DFT results

TaWO4 (space group Cmmm, #65) / PW91 / N(E) within ~0.2 eV of EF 0.448 states/eV per atom
Ta5SbAs3 (space group Cm, #8), +1% biaxial strain in the (001) plane / GGA-PBE / N(E) within ~0.2 eV of EF 0.349 states/eV per atom
CuO (space group P42/mmc) / LDA / N(E) within ~0.2 eV of EF 0.544 states/eV per atom / average Fermi velocity 3.029 10⁵ m/s
yttrium nickelate (space group R-3c, #167) / LDA / N(E) within ~0.2 eV of EF 0.405 states/eV per atom / maximum spin magnetic moment on a single atom 0.000 μ_B; vs measured: YNiO3 (monoclinic distorted perovskite, insulating state, P21/c): ordered moment 0.7 μB (powder, for Ni)
PbIrAs2 (space group R3m, #160), at 4 GPa / GGA-PBE / N(E) within ~0.2 eV of EF 0.468 states/eV per atom / average Fermi velocity 5.500 10⁵ m/s
ordered Cd0.5Hg0.5O (space group P4/mmm, #123), +2.4% biaxial strain in the (001) plane, other dimensions held / GGA-PBEsol / N(E) within ~0.2 eV of EF 0.169 states/eV per atom / average Fermi velocity 3.569 10⁵ m/s
Hf2CN (space group R-3m, #166) / vdW-DF2 / N(E) within ~0.2 eV of EF 0.248 states/eV per atom / average Fermi velocity 8.331 10⁵ m/s
MnFeCo3Ni3 (space group P-4m2, #115), +3.6% biaxial strain in the (001) plane / GGA-PBEsol / N(E) within ~0.2 eV of EF 1.088 states/eV per atom / spin polarisation in the vicinity of the Fermi level -10.63 % / maximum spin magnetic moment on a single atom 2.920 μ_B / strain energy 16.59 meV/atom / direction-averaged in-plane stress σip (positive for tension) 6.476 GPa
zinc indate, nanosheet / GGA-PBE / N(E) within ~0.2 eV of EF 0.182 states/eV per atom
TaRhCo2 (space group P4/mmm, #123), -0.75% biaxial strain in the (100) plane / GGA-PBE / N(E) within ~0.2 eV of EF 0.809 states/eV per atom / average Fermi velocity 3.130 10⁵ m/s / strain energy 1.745 meV/atom / direction-averaged in-plane stress σip (positive for tension) -2.829 GPa
IrCo5 (space group Amm2), +2% biaxial strain in the (100) plane, other dimensions held / GGA-PBE / N(E) within ~0.2 eV of EF 1.103 states/eV per atom / spin polarisation in the vicinity of the Fermi level -31.21 % / maximum spin magnetic moment on a single atom 1.784 μ_B / strain energy 14.43 meV/atom / direction-averaged in-plane stress σip (positive for tension) 9.732 GPa
LiPd2Si (space group Fm-3m, #225) / r²SCAN / N(E) within ~0.2 eV of EF 0.393 states/eV per atom / average Fermi velocity 8.205 10⁵ m/s / shear modulus (VRH average) 46.81 GPa / E_Hill 127.4 GPa / C11 181.0 GPa / C12 137.7 GPa
Sn2Si3C4Ge (space group R3m, #160), +1% biaxial strain in the (0001) plane, other dimensions held / r²SCAN / N(E) within ~0.2 eV of EF 0.082 states/eV per atom
TaTiRe2 (space group P2/m) / LDA / N(E) within ~0.2 eV of EF 0.526 states/eV per atom
Ti2IrPtSi4 (space group Pm, #6) / SCAN / N(E) within ~0.2 eV of EF 0.433 states/eV per atom
TiMoN2 (space group P3m1, #156) / PW91 / N(E) within ~0.2 eV of EF 0.445 states/eV per atom / average Fermi velocity 2.482 10⁵ m/s